* Mg2PdH4 (I4/mmm): rSCAN (remark: doubtful: it includes the strain energy of another functional's geometry) E_f -0.26 eV per atom
* H1 Li2 P1 Sr1 (Cmcm, No. 63): SevenNet-0 (machine-learned potential) E_f -0.74 eV per atom
* H5 Sc1 Sn1 (Immm, No. 71): PET-MAD-S 1.6 (machine-learned potential) E_f 0.14 eV per atom
* O3 Sc2 Y1 (P-3m1, No. 164): DFT (PBEsol) E_f -3.03 eV per atom
* HfPtS3Te (P3m1): DFT (r2SCAN) (remark: doubtful: it includes the strain energy of another functional's geometry) E_f -1.08 eV per atom
* Pb2W2S3Se5 (P3m1): rev-vdW-DF2 E_f -0.11 eV per atom
* Na1 Sb1 (P21/c, No. 14): DFT (PBEsol) E_f -0.31 eV per atom; vs observed: formation enthalpy -0.343 eV per atom (at 298 K)
* ordered AlTe0.5Se0.5 (P-3m1, No. 164): DFT-LDA E_f -0.47 eV per atom
* Al1 Fe6 Ge2 (P-62m, No. 189): MACE-MPA-0 (machine-learned potential) E_f -0.07 eV per atom
* S2 Se1 Sn6 Te3 (C2/m, No. 12): MS-PBEl (remark: doubtful: it includes the strain energy of another functional's geometry) E_f -0.27 eV per atom
* La6Cu2ZnAg3 (I4mm): SevenNet-l3i5 (machine-learned potential) E_f -0.23 eV per atom
* SiO2 (P6222): SCAN+rVV10 E_f -3.10 eV per atom; vs observed: SiO2 (phase not stated): formation enthalpy -910.9 kJ/mol (298 K)